Simulation summary

1. Nb2AsP [Pc], hafnium at the niobium position (Hf_Nb) (next to 1 As and 5 P), on 1 of 16 sublattice sites: DFT (PBEsol) a 4.792 Å, lattice constant b 9.568 Å, unit-cell edge length c 6.229 Å, avg. dopant–NN distance (6 neighbors) 2.603 Å, per-atom volume change ΔV/V0 0.756 %
2. Ba2ThCu2S5 [C2/m], zinc at the copper position (Zn_Cu), on 1 of 6 sublattice sites: DFT (PBEsol) calculated widest gap in the density of states around EF 0.709 eV, calculated energy gap between occupied and unoccupied states 0.000 eV [experiment: undoped Ba2ThCu2S5 (C2/m): band gap 1.86 eV (single crystal, single-crystal optical measurement)]
3. MgSc4AgZn2 (11-20) [R-3m], t_film = 9.6 Å: DFT (PBEsol) work function Φ 3.9 eV
4. PdNiAu6 [I4/mmm], (100) surface, 4.0 Å film: DFT (r2SCAN) (remark: doubtful) spin polarisation near the Fermi level -48.09 %
5. Bi4Sb2SeTe8 [P3m1], neutral tellurium monovacancy (V_Te) (site 2 of 8), 45-atom cell, μi = μi(pure element): MACE-MPA-0 (machine-learned potential) (remark: doubtful: it includes the strain energy of another functional's geometry) defect formation energy 1.7 eV
6. Cd7ZnS5Se3 [P3m1], I substituting for Se (site 1 of 3), 1 in 9: hybrid DFT (HSE06) (remark: doubtful: it includes the strain energy of another functional's geometry) ΔE_sub 1.5 eV
7. In3AlGa2As3Sb3 [P31m]: DFT (r2SCAN) enthalpy of formation -0.3 eV per atom
8. alpha-CuI2O6, nitrogen at the oxygen position (N_O) (site 3 of 6), on 1 of 24 sublattice sites: DFT (PBEsol) total spin magnetic moment of the cell 3 μ_B, largest local spin magnetic moment μ_spin 0.599 μ_B
9. GaAlS3 [R32], neutral aluminum monovacancy (V_Al), 70-atom simulation cell: DFT (r2SCAN) (remark: doubtful) total spin magnetic moment of the cell 3 μ_B
10. L12 TiAl3 [Pm-3m], lithium at the aluminum position (Li_Al), on 1 of 24 sublattice sites: DFT (r2SCAN) a 3.954 Å, avg. dopant–NN distance (12 neighbors) 2.786 Å, per-atom volume change ΔV/V0 -0.148 %
11. Fe5Al8 [I-43m]: PBEsol+DMFT maximum long-time d-shell magnetic moment in the paramagnetic phase 1.320 μ_B, highest instantaneous on-site magnetic moment of the d electrons 2.057 μ_B
12. WAu9Sn2 [P1], near pair: HISS density of states N(E) averaged over approximately EF ± 0.4 eV 0.302 states/eV per atom
13. perovskite YGaO3, aluminum at the gallium position (Al_Ga), on 1 of 8 sublattice sites: DFT (r2SCAN) a 5.512 Å, lattice constant b 7.525 Å, unit-cell edge length c 5.247 Å, avg. dopant–NN distance (6 neighbors) 1.930 Å, per-atom volume change ΔV/V0 -0.859 %
14. Sc2Pt4AlSi3 [P-4m2]: r²SCAN+SOC density of states N(E) averaged over approximately EF ± 0.4 eV 0.475 states/eV per atom
15. L1₂-ordered Pt3Ag: r²SCAN+SOC density of states N(E) averaged over approximately EF ± 0.2 eV 0.933 states/eV per atom
16. Fe3Pd5 [P4/mmm], (110) surface, 7.6 Å film: DFT (r2SCAN) density of states N(E) averaged over approximately EF ± 0.2 eV 0.746 states/eV per atom, spin polarisation near the Fermi level -58.56 %, largest local spin magnetic moment μ_spin 3.410 μ_B
17. BaMnP2Se8 [P-3]: HSE12s calculated band gap 0.0 eV
18. YTlSeTe [P-6m2]: hybrid DFT (HSE06) calculated band gap 1.4 eV
19. AgCr4MnSe8 [I-4m2], chlorine at the selenium position (Cl_Se) (next to 3 Cr and 1 Mn), on 1 of 16 sublattice sites: DFT (r2SCAN) density of states N(E) averaged over approximately EF ± 0.4 eV 0.196 states/eV per atom, spin polarisation near the Fermi level 74.45 %, total spin magnetic moment of the cell 33 μ_B, largest local spin magnetic moment μ_spin 4.404 μ_B
20. BaAuNiSn2 (1 0 0) [P4/nmm], t_film = 4.7 Å: DFT (r2SCAN) (remark: doubtful) density of states N(E) averaged over approximately EF ± 0.2 eV 0.422 states/eV per atom
21. Cs2TlMnCl6 (1 1 0) [Fm-3m], t_film = 14.9 Å: DFT (PBEsol) net spin moment 0.4 μ_B/atom
22. Cs6Na3Ir3O2Cl16 [P1], near pair: r²SCAN+D3(BJ) total spin magnetic moment of the cell 2 μ_B, largest local spin magnetic moment μ_spin 0.707 μ_B, pair interaction energy E_int (negative values indicate attraction) -0.411 eV
23. La3Ag2NiSn3 [P-62m]: DFT (r2SCAN) V/N 25 Å³ per atom
24. Cs2KRhCl6 [Fm-3m], neutral cesium monovacancy (V_Cs), 40-atom simulation cell: r²SCAN+D3(BJ) total spin magnetic moment of the cell 1 μ_B, largest local spin magnetic moment μ_spin 0.160 μ_B